Computed values

According to r2SCAN meta-GGA, AlB2-type ZrB2 (space group P6/mmm) (-3% uniaxial strain along [1-100]) has a density of states N(E) averaged over approximately E_F ± 0.2 eV of 0.094 states/eV per atom, a ΔE vs. the undeformed cell of 16.65 meV/atom and a uniaxial stress σ (positive in tension) of -17.74 GPa.
According to r2SCAN meta-GGA, monoclinic Sr3Zn4Si2 (space group C2/m) (+2.25% biaxial strain in the (001) plane, other dimensions held) has a density of states N(E) averaged over approximately E_F ± 0.2 eV of 0.429 states/eV per atom, a ΔE vs. the undeformed cell of 8.291 meV/atom and an average in-plane normal stress (+ tensile, − compressive) of 2.541 GPa.
At the r2SCAN meta-GGA level, rhombohedral Mn2CuC (space group R-3m) shows a density of states N(E) averaged over approximately E_F ± 0.2 eV of 0.364 states/eV per atom, an average v_F of 3.597 10⁵ m/s, a spin polarization near E_F of -52.03 % and a highest spin moment of any atom of 2.906 μB.
According to vdW-DF2, orthorhombic Pb2MgZnSe4 (space group Pmmm) has a density of states N(E) averaged over approximately E_F ± 0.2 eV of 0.304 states/eV per atom.
According to LDA (VWN), tetragonal Ti3Co4Al (space group P4/mmm) has a density of states N(E) averaged over approximately E_F ± 0.2 eV of 1.043 states/eV per atom, a spin polarization near E_F of 8.43 % and a highest spin moment of any atom of 0.437 μB.
Measurements on Co0.5Pd0.5 (alloy, Fm-3m) at ambient pressure find an ordered moment of 1.97 μB (for Co, magnetic diffuse neutron scattering). According to DFT (PBEsol), orthorhombic CoPd (space group Pmma) (at 20 GPa) has a density of states N(E) averaged over approximately E_F ± 0.2 eV of 0.994 states/eV per atom, an average v_F of 2.916 10⁵ m/s, a spin polarization near E_F of -74.71 %, a VRH shear modulus G of 99.42 GPa, an aggregate Young's modulus Y (VRH) of 269.3 GPa and a highest spin moment of any atom of 1.876 μB.
According to r2SCAN meta-GGA, tetragonal BeAg2VSe4 (space group I-4) has a density of states N(E) averaged over approximately E_F ± 0.2 eV of 0.214 states/eV per atom, a spin polarization near E_F of 100 % and a highest spin moment of any atom of 1.309 μB.
According to HSE06 hybrid DFT, A15 V3Co (-3% uniaxial strain along [001], other dimensions held) has a density of states N(E) averaged over approximately E_F ± 0.2 eV of 0.347 states/eV per atom, a ΔE vs. the undeformed cell of 17.00 meV/atom and a uniaxial stress σ (positive in tension) of -15.57 GPa.
According to rMS-RPBEl, tetragonal YCu2Sn2 (space group P4/nmm) (+2% biaxial strain in the (001) plane, other dimensions held) (remark: doubtful) has a density of states N(E) averaged over approximately E_F ± 0.2 eV of 0.323 states/eV per atom.
At the r2SCAN meta-GGA level, orthorhombic Ag6Cu2Zn (space group Fmmm) shows a density of states N(E) averaged over approximately E_F ± 0.2 eV of 0.271 states/eV per atom.
At the r2SCAN meta-GGA level, Mn5CuGe2 (space group Amm2) (-3% uniaxial strain along [010]) shows a density of states N(E) averaged over approximately E_F ± 0.2 eV of 0.743 states/eV per atom, a spin polarization near E_F of -37.88 %, a highest spin moment of any atom of 3.537 μB, a ΔE vs. the undeformed cell of 18.58 meV/atom and a uniaxial stress σ (positive in tension) of -7.625 GPa.
At the r2SCAN meta-GGA level, tetragonal Mn2AlGa (space group P4/mmm) shows a density of states N(E) averaged over approximately E_F ± 0.2 eV of 0.451 states/eV per atom, an average v_F of 5.650 10⁵ m/s, a spin polarization near E_F of -37.08 %, a VRH shear modulus G of 87.54 GPa, an aggregate Young's modulus Y (VRH) of 210.9 GPa and an elastic stiffness coefficient c11 of 218.4 GPa.
According to DFT (PBEsol), tetragonal Nd2MnReGa2 (space group P-4m2) has a density of states N(E) averaged over approximately E_F ± 0.2 eV of 2.217 states/eV per atom, a spin polarization near E_F of 61.70 % and a highest spin moment of any atom of 2.998 μB.
According to BEEF-vdW, CuCr2SnO6 (space group R3) has a density of states N(E) averaged over approximately E_F ± 0.2 eV of 0.525 states/eV per atom, a spin polarization near E_F of 100 % and a highest spin moment of any atom of 2.785 μB.
According to HSE03, orthorhombic Pd4In (space group Imma) has a density of states N(E) averaged over approximately E_F ± 0.2 eV of 0.462 states/eV per atom.
According to HISS, tetragonal RhCd3Cu4 (space group I4/mmm) has a density of states N(E) averaged over approximately E_F ± 0.2 eV of 0.244 states/eV per atom.